crystal  symmetry  method  remark  result  experiment
BaBe2P2  I4/mmm  DFT-r2SCAN  -  net magnetization 0.00 μB per atom  -
Fe₃W₂Si  P6₃/mmc  DFT-r2SCAN  -  formation energy per atom -0.15 eV atom⁻¹  -
Mg₃BO₅H₂F  Pm  r2SCAN+rVV10  -  volume 8.9 Å^3/atom  -
Mo₄FeSr₅O₁₅(111̄) surface  C2/m  DFT-r2SCAN  -  E_surf 1.29 J/m²  -
Cu₂AgSbTe₄(213) surface  I4̄2m  r2SCAN+rVV10  -  E_surf 0.45 J/m²  -
α-AlNa₃H₆  -  the RPA on a reaction (on r2SCAN's orbitals)  -  energy cost of H₂ loss within the random-phase approximation (RPA) 0.64 eV per molecule  -
GaPtHf  Pnma  DFT-r2SCAN  -  net magnetization 0.00 μB per atom  -
Rh₅CaAs₃(010) surface  Cmcm  DFT-r2SCAN  perhaps lowered by a distortion  E_surf 1.22 J/m²  -
VMgF₅  C2/c  a study of an altermagnet's splitting in HSE06 (with r2SCAN+U's k-mesh correction)  from a coarse k-mesh  average altermagnetic spin splitting (HSE06) 0.012 eV  -
FeKO₂  Immm  r2SCAN+U  -  bulk modulus B 49 GPa  -
Fe₂MoB₄  Immm  DFT-r2SCAN  -  modulus of rigidity 193 GPa; tensile modulus 465 GPa  Young's modulus = 404 GPa (nanoindentation)
scheelite-type MoSrO₄  -  the RPA on formation and cohesion (on r2SCAN's orbitals)  -  RPA cohesive energy 5.60 eV atom⁻¹; random-phase-approximation (RPA) formation energy -2.65 eV atom⁻¹  formation enthalpy = -1549.3 kJ/mol, or -2.6762 eV/atom (tetragonal, 298 K)